Calculated properties

At the DFT-PBEsol level, Ca$_2$BiI (space group Imma, #74) (remark: doubtful: the gap is so narrow that the bands may be inverted) shows a reciprocal of the direction-averaged inverse hole effective mass of 0.178 m₀. According to PBEsol+DMFT, Co2VSi2 (space group I4/mmm) (on the lattice of Co2ZrSi2) has a largest lasting magnetic moment of any d shell in the paramagnetic regime of 1.781 Bohr magnetons, a largest instantaneous d-electron local moment of 2.536 Bohr magnetons and a quasiparticle mass enhancement factor m*/m$_b$ of 2.733. According to DFT-PBEsol, FeAuSb4 (space group P2/m) (-3% biaxial strain in the (001) plane) has a D(E) averaged from about 0.2 eV below to about 0.2 eV above E$_F$ of 0.410 states/eV per atom, an energy relative to the unstrained structure of 25.95 meV/atom and an average in-plane stress (tensile positive) of -6.472 GPa. According to DFT-r2SCAN, BaMn$_2$PAs (space group I4mm, #107) (remark: doubtful: it includes the strain energy of another functional's geometry) has an E$_f$ of -0.71 eV per atom. According to WC, BaHgAsF (space group P4/nmm, #129) (under an applied pressure of 4.5 GPa) has a mean atomic volume of 20.5 Å³ per atom. According to DFT-r2SCAN, Sr$_4$Zr$_3$TiO$_{12}$ (space group P4/mmm, #123) (under an applied pressure of 2 GPa) has a unit-cell parameter a of 4.089 Å, a unit-cell parameter c of 16.27 Å, a density ρ of 5.274 g/cc and a nearest-neighbor distance averaged over all atoms of 2.183 Å. At the DFT (LDA) level, Ti$_3$MoPb$_2$ (space group Cmmm, #65) shows a D(E) averaged from about 0.2 eV below to about 0.2 eV above E$_F$ of 0.850 states/eV per atom. At the DFT-r2SCAN level, Hf$_3$ZrC$_2$S$_2$ (space group P3m1, #156) shows a calculated energy band gap of 0.00 eV. At the PET-OMat-S+D3(BJ) (machine-learned potential) level, In2Ga5P7 (space group R3m) shows a Voigt–Reuss–Hill shear modulus of 41.62 GPa, a modulus of elasticity (Hill average) of 105.5 GPa, a C$_{11}$ of 136.5 GPa, a C$_{12}$ of 46.30 GPa, a C$_{13}$ of 39.33 GPa and a C$_{33}$ of 156.1 GPa. At the SevenNet-0 (machine-learned potential) level, beta-TaNO (space group P21/c) (at 15 GPa) shows a mean atomic volume of 10.4 Å³ per atom. In experiments on TaNO (P21/c) at ambient pressure, the volume is 10.66 Å³/atom (diffraction). According to PET-OMat-S (machine-learned potential), Rb2K2ZnP2 (space group R-3m) has a Voigt–Reuss–Hill shear modulus of 7.34 GPa, a modulus of elasticity (Hill average) of 18.93 GPa, a C$_{11}$ of 26.16 GPa, a C$_{12}$ of 9.90 GPa, a C$_{13}$ of 6.30 GPa and a C$_{33}$ of 38.79 GPa. According to optB88-vdW+SOC, TaW6Mo (space group P4/mmm) has a D(E) averaged from about 0.2 eV below to about 0.2 eV above E$_F$ of 0.391 states/eV per atom.